We ran DFT-PBEsol on InCuNiHf (F-43m) and found that its atomic volume is 15 A^3/atom.

We ran DFT-r2SCAN on Ti$_{2}$Ge$_{5}$C$_{7}$ (R3m) (-1.2% (0001) biaxial strain) and found that its atomic volume is 12 A^3/atom.

When RhHfP (P-62m) is calculated with DFT-r2SCAN, the atomic volume is 15 A^3/atom.

We ran optB88-vdW on ordered PtSe$_{0.5}$S$_{0.5}$ (Fmmm) and found that its atomic volume is 21 A^3/atom.

We ran HSE12s+SOC on ordered ScTaSn$_{0.75}$Ge$_{0.25}$ (I4mm) and found that its atomic volume is 21 A^3/atom.

When alpha-PbO2-type germania is calculated with TM, the atomic volume is 9 A^3/atom. When GeO2 (P42/mnm) is measured, the volume is 9.26 Å³/atom (diffraction).

When SnCdPb$_{2}$Se$_{4}$ (P2/m) is calculated with DFT-r2SCAN, the atomic volume is 27 A^3/atom.

When SnAu$_{2}$Mn$_{2}$Mg (Imm2) is calculated with SevenNet-0 (machine-learned potential) (remark: not the ground state), the atomic volume is 19 A^3/atom.

When NbLaCaBaO$_{6}$ (Cm) is calculated with r²SCAN+D3(BJ)-ATM, the atomic volume is 15 A^3/atom.

When In$_{2}$AuNiCu (Cm) is calculated with DFT-PBEsol, the atomic volume is 17 A^3/atom.

When Cu$_{2}$Ni$_{4}$IrCo (I4/mmm) is calculated with DFT-PBEsol, the atomic volume is 11 A^3/atom.

We ran r²SCAN+D4 on In4As3P (Pm-3m) and found that its atomic volume is 22 A^3/atom.

We ran DFT-HSE06 on WNi6Zn (P4/mmm) and found that its atomic volume is 11 A^3/atom.

We ran WC on ScMgNO (P4/mmm) (at 2.5 GPa) and found that its atomic volume is 10 A^3/atom.

When CuZnAs (P63mc) (+0.8% biaxial strain in the (11-20) plane) is calculated with DFT-PBEsol, the atomic volume is 18 A^3/atom.

We ran r²SCAN+rVV10 on RhIr2 (P-3m1) and found that its atomic volume is 14 A^3/atom.

When Zn$_{2}$CdS$_{3}$ (I-4m2) (-1.5% (001) biaxial strain) is calculated with DFT-PBEsol, the atomic volume is 21 A^3/atom.

When LiGaSe2 (P-4m2) is calculated with vdW-DF-C09, the atomic volume is 23 A^3/atom. As measured, LiGaSe2 (Pna21) has a volume of 22.98 Å³/atom (diffraction).

When ordered W$_{0.75}$Mo$_{0.25}$Ta$_{2}$ (Immm) is calculated with DFT-r2SCAN, the atomic volume is 17 A^3/atom.

When SnAgRbCl$_{6}$ (P312) is calculated with PET-OMat-S (machine-learned potential), the atomic volume is 33 A^3/atom.

We ran DFT-PBEsol on SrLiP (P4/nmm) and found that its atomic volume is 21 A^3/atom.

When Ni$_{3}$Cs$_{2}$Se$_{4}$ (Fmmm) is calculated with MACE-MPA-0 (machine-learned potential), the atomic volume is 29 A^3/atom.

We ran AM05 on InSc$_{2}$LaN (P4/mmm) and found that its atomic volume is 21 A^3/atom.

We ran r²SCAN+D3(BJ) on KSeS$_{7}$ (Cm) and found that its atomic volume is 27 A^3/atom.

When SnCdAg$_{2}$Se$_{2}$S$_{2}$ (Pm) is calculated with OFR2, the atomic volume is 26 A^3/atom.

When NiRh$_{3}$Ca$_{2}$ (R-3m) is calculated with r²SCAN+rVV10, the atomic volume is 17 A^3/atom.

We ran HISS on ordered MgCuAs$_{0.75}$P$_{0.25}$ (I4mm) and found that its atomic volume is 16 A^3/atom.

We ran DFT-r2SCAN on VH4O2Cl2 (C2/m) (remark: not the ground state) and found that its atomic volume is 13 A^3/atom.

We ran PET-OMAD-S (machine-learned potential) on MgCaC$_{4}$ (Cmmm) and found that its atomic volume is 15 A^3/atom.

We ran DFT-PBEsol on ordered Ga$_{0.4}$Al$_{0.6}$As (C2) and found that its atomic volume is 23 A^3/atom.

We ran DFT-r2SCAN on Ti$_{2}$HfGeO$_{8}$ (C2/m) and found that its atomic volume is 11 A^3/atom.

When HgN$_{2}$ (C2/m) is calculated with DFT-r2SCAN, the atomic volume is 25 A^3/atom.